When trigonal InLi$_6$Ba$_2$ (P$\bar{3}$m1) is calculated with HISS, the calculated E$_g$ is 0.0 eV.
We ran PBEsol+DMFT on L12 Co$_3$Al (+3% biaxial strain in the (001) plane, other dimensions held) and found that its calculated E$_g$ is 0.0 eV.
We ran GW (G0W0 from HSE06) on cubic TiBa$_6$O$_8$ (Fm$\bar{3}$m) and found that its calculated E$_g$ is 3.5 eV.
We ran HSE06 hybrid DFT on hexagonal AuAgEu$_2$As$_2$ (P$\bar{6}$m2) and found that its calculated E$_g$ is 0.0 eV.
When rhombohedral Al$_5$In$_2$P$_5$Sb$_2$ (R3m) is calculated with DFT (PBEsol), the calculated E$_g$ is 0.2 eV.
We ran PBEsol+DMFT on tetragonal NiCo$_2$Fe (I4/mmm) and found that its calculated E$_g$ is 0.0 eV.
When tetragonal Ca$_4$Zn$_2$N$_2$BiSb (I4/mmm) is calculated with DFT (PBEsol), the calculated E$_g$ is 0.0 eV.
We ran rev-vdW-DF2 on triclinic C$_{12}$H$_4$I$_4$O$_2$S$_4$ (P$\bar{1}$) (+1% biaxial strain in the (100) plane) and found that its calculated E$_g$ is 0.0 eV.
We ran HSE06 hybrid DFT on tetragonal Ga$_2$AuNiZn$_4$ (P4/mmm) (on the lattice of Zn4NiCuGa2) and found that its calculated E$_g$ is 0.0 eV.
When tetragonal PtIn$_2$ (I4/mcm) (on the lattice of In2Cu) is calculated with OFR2, the calculated E$_g$ is 0.0 eV.
When orthorhombic CBrN (Pmmn) (-1.6% biaxial strain in the (010) plane) is calculated with HSE06+D3, the calculated E$_g$ is 6.5 eV.
We ran HSE06 hybrid DFT on orthorhombic FeHf$_2$Si (Amm2) and found that its calculated E$_g$ is 0.0 eV.
When triclinic C$_{14}$H$_{16}$N$_2$O$_6$ (P$\bar{1}$) (at 4 GPa) is calculated with HSE06+D3(BJ), the calculated E$_g$ is 2.3 eV.
We ran revPBE0 on CdZn2O3 (P3m1) and found that its calculated E$_g$ is 1.9 eV.
When tetragonal ZnNa$_2$F$_4$ (I4/mmm) is calculated with GLLB-SC, the calculated E$_g$ is 7.9 eV.
Experimentally, unstrained InSb (zincblende, F-43m) has a band gap of 0.17 eV (300 K). When InSb (Cmcm) (-1% biaxial strain in the (010) plane) is calculated with HSE06 hybrid DFT, the calculated E$_g$ is 0.0 eV.
When Ru2In3Pb (Pmmm) is calculated with HSE03+SOC, the calculated E$_g$ is 0.0 eV.
When triclinic AlCd$_2$AgSe$_4$ (P1) is calculated with HSEsol, the calculated E$_g$ is 1.1 eV.
We ran PBEsol+DMFT on RhPtAgAl (F-43m) (at 15 GPa) and found that its calculated E$_g$ is 0.0 eV.
When CaRuPb2O6 (R3) (R3 order with 71% unlike pairs) is calculated with DFT (PBEsol), the calculated E$_g$ is 0.0 eV.
We ran HSE06 hybrid DFT on orthorhombic Ga$_2$GeTe (Fdd2) (I-4 order) and found that its calculated E$_g$ is 1.0 eV.
When cubic AgAu$_7$ (Fm$\bar{3}$m) is calculated with DFT (PBEsol), the calculated E$_g$ is 0.0 eV.
When CuPS3 (P42/mnm) is measured, the band gap is 2.2 eV (298 K, UV-vis diffuse reflectance). We ran N12-SX on tetragonal CuPS$_3$ (P4$_2$/mnm) and found that its calculated E$_g$ is 2.4 eV.
When Ti5Co2 (C2/c) (+1% uniaxial strain along [010]) is calculated with HSE06 hybrid DFT, the calculated E$_g$ is 0.0 eV.